Computed values

Q: What does DFT (r2SCAN) give for InGa2 in I4/mmm?
A: The V/N is 20.7 Å³ per atom.

Task: estimate the DFT (r2SCAN) result for hexagonal CoPt2TiGe2 in #187 (remark: doubtful).
Answer: V/N 14.7 Å³ per atom

Task: estimate the DFT (r2SCAN) result for tetragonal MgNi12Si3 in #123.
Answer: V/N 10.7 Å³ per atom

Q: What does DFT (r2SCAN) give for Nb4Ir3Pt in P2/m (at 5 GPa)?
A: The V/N is 15.6 Å³ per atom.

Q: What does MS1 give for hexagonal MoBaSe3 in #194 (pressurized to 3 GPa)?
A: The V/N is 24.9 Å³ per atom.

Q: What does DFT (PBEsol) give for TlSbTe2 in R-3m (at 3 GPa)?
A: The V/N is 30.2 Å³ per atom.
Experiment gives TlSbTe2 (R-3m) at ambient pressure a volume of 32.93 Å³/atom (diffraction).

Q: What does DFT (r2SCAN) give for PdSe2 in Pa-3?
A: The V/N is 20.2 Å³ per atom.
Experimentally, PdSe2 (Pbca) has a volume of 21.20 Å³/atom (diffraction).

Task: estimate the MACE-MPA-0 (machine-learned potential) result for trigonal CoIrLaO6 in #149 (pressurized to 8 GPa).
Answer: V/N 12.4 Å³ per atom

Task: estimate the r2SCAN+rVV10 result for trigonal PtWSe2Te2 in #164.
Answer: V/N 24.0 Å³ per atom

Q: What does MEAM (force field) give for hexagonal Co13Ti3 in #187 (pressurized to 16 GPa)?
A: The V/N is 10.7 Å³ per atom.

Q: What does rev-vdW-DF2 give for trigonal ZnGeSe in #156?
A: The V/N is 20.0 Å³ per atom.

Q: What does DFT-LDA give for cubic AlPt7 in #225?
A: The V/N is 14.6 Å³ per atom.